Computed values

Calculations on NaBO2 in R-3c with revPBE yield an atomic volume of 12 Å^3/atom. In experiments on NaBO2 (R-3c), the volume is 11.08 Å³/atom (diffraction).
Calculations on CsCl-type TlBr in Pm-3m with r²SCAN+D4 (remark: without LO-TO splitting) yield a top zone-centre optical mode of 35 1/cm. When it is measured, the zone-centre TO phonon is 43 cm⁻¹ (table mostly at 300 K).
With HSEsol, we obtain for MgGa2S4 in C2/c an atomic volume of 21 Å^3/atom. Measurements on MgGa2S4 (C2/c) find a volume of 20.81 Å³/atom (diffraction).
With r²SCAN0, we obtain for Zr3Al in Pm-3m a heat of formation of -0.3 eV/atom.
Calculations on orthorhombic CoP with revPBE yield a cell parameter a of 5.090 angstrom, a unit-cell edge length b of 3.282 angstrom and a c of 5.570 angstrom. Measurements on it find a = 5.08, b = 3.28, c = 5.59 Å (powder X-ray diffraction, on the paper's own axes).
Calculations on pyromorphite (Pb5(PO4)3Cl) with BLYP yield an atomic volume of 17 Å^3/atom. Measurements on it find a volume of 15.14 Å³/atom (diffraction).
With vdW-DF2, we obtain for Pb3(B3O7)(NO3) in Pnma an atomic volume of 15 Å^3/atom. In experiments on it, the volume is 13.46 Å³/atom (293 K, diffraction).
Calculations on jadarite NaLiHSiB3O8 with PBEsol, Reuss's bound at 300 K, on the crystal relaxed again in that yield a K0 of 49 GPa.
Calculations on wurtzite InN in P63mc with revPBE yield a longitudinal sound speed of 5.32 km s⁻¹, a transverse sound velocity vt of 2.84 km s⁻¹ and a θD of 372 K. When it is measured, the Debye temperature is 660 K (wurtzite, calorimetric, calorimetry).
Calculations on ZrSi2 in Cmcm with PBE+D3 yield an aggregate shear modulus of 106 GPa, an isotropic Young's modulus of 252 GPa, an aggregate Poisson's ratio of 0.193, a single-crystal elastic constant C11 of 254 GPa, a single-crystal elastic constant C12 of 83.8 GPa and a single-crystal elastic constant C13 of 98.6 GPa. In the lab, it shows a Young's modulus of 270 GPa (orthorhombic) and a Poisson's ratio of 0.22.
With DFT-PBE, we obtain for Co2FeSi in Fm-3m an atomic volume of 11 Å^3/atom.
With vdW-DF3-opt2, we obtain for TiMn2 Laves phase a net spin moment of 0.0 Bohr magnetons per atom.
With r²SCAN+D3, we obtain for Ti4Ni2O in Fd-3m an atomic volume of 13 Å^3/atom. Measurements on it find a volume of 12.98 Å³/atom (diffraction).
With r²SCANh, we obtain for CuB2O4 in I-42d an atomic volume of 9 Å^3/atom. Experimentally, it has a volume of 8.90 Å³/atom (diffraction).
With r²SCANh, we obtain for wulfenite (PbMoO4) in I41/a a heat of formation of -1.9 eV/atom. In experiments on PbMoO4 (I41/a), the formation enthalpy is -1051.9 kJ/mol (wulfenite, 298.15 K).
Calculations on KNb3O8 in Cmcm with DFT-r2SCAN yield a heat of formation of -2.9 eV/atom.
Calculations on MnGa4 in Im-3m with revPBE yield a longitudinal sound speed of 5.15 km s⁻¹, a transverse sound velocity vt of 3.13 km s⁻¹ and a θD of 394 K. When MnGa4 (Im-3m) is measured, the Debye temperature is 389 K (cubic PtHg4 type, calorimetric, relaxation calorimetry).
Calculations on hcp Ru in P63/mmc with optB86b-vdW yield a K0 of 331 GPa. In experiments on Ru (P63/mmc), the bulk modulus is 320.8 GPa (300 K).
Calculations on LuCoC2 in Amm2 with vdW-DF-cx yield a spin moment of cobalt of 0.00 μB.
Calculations on chalcopyrite AgAlSe2 in I-42d with OFR2 yield an atomic volume of 24 Å^3/atom. In the lab, AgAlSe2 (I-42d) shows a volume of 23.83 Å³/atom (diffraction).
Calculations on pyrochlore Y2Ti2O7 with HSEsol yield a highest zone-center phonon frequency with LO-TO splitting of 816 1/cm.
With G0W0 from r²SCAN, plus r²SCAN's shift by spin-orbit coupling, we obtain for Ba3Bi2TeO9 in P-3c1 (at the r2SCAN geometry) a theoretical E_gap of 2.8 eV.
With r²SCAN+rVV10, we obtain for orthoferrite YbFeO3 (remark: in its own antiferromagnetic order) a net spin moment of 0.0 Bohr magnetons per atom. In experiments on it, the saturation moment per atom is 0.009 μB (orthoferrite, in a saturating field, weak ferromagnetic moment of canted antiferromagnet).
Calculations on chalcocyanite (CuSO4) with SCAN yield a cell parameter a of 8.391 angstrom, a unit-cell edge length b of 6.627 angstrom and a c of 4.824 angstrom. In the lab, it shows a = 8.409, b = 6.709, c = 4.833 Å (crystal structure refinement, on the paper's own axes).
With DFT-PBEsol, we obtain for Sr(NO3)2 in Pa-3 an atomic volume of 13 Å^3/atom. In the lab, it shows a volume of 13.23 Å³/atom (diffraction).
With rev-vdW-DF2, we obtain for rocksalt LaTe in Fm-3m a single-crystal elastic constant C33 of 154 GPa, a single-crystal elastic constant C44 of 7.8 GPa and a single-crystal elastic constant C66 of 7.8 GPa.
With AM05, we obtain for chalcopyrite ZnGeAs2 in I-42d a theoretical E_gap of 0.2 eV. When ZnGeAs2 (I-42d) is measured, the band gap is 1.16 eV (thermal gap, extrapolated to 0 K, conductivity).
Calculations on brucite (Mg(OH)2) with DFT-PBEsol yield a c of 4.580 angstrom. As measured, it has a = 3.147, c = 4.769 Å (brucite).
With DFT-PBEsol, we obtain for rock-salt SrO in Fm-3m a cell parameter a of 5.129 angstrom. In the lab, SrO (Fm-3m) shows a = 5.14 Å.
Calculations on InSb-I with HSE06+D3 (remark: without LO-TO splitting) yield a top zone-centre optical mode of 188 1/cm. Experimentally, it has a highest zone-centre phonon of 179.6 cm⁻¹ (zincblende, 300 K, polarized micro-Raman).
With r²SCAN0, we obtain for ZnCr2Se4 in Fd-3m a cell parameter a of 10.526 angstrom. Experiment gives it a = 10.44 Å (spinel).
With r²SCAN+D3, we obtain for YAG (Y3Al5O12) a highest zone-center phonon frequency with LO-TO splitting of 876 1/cm.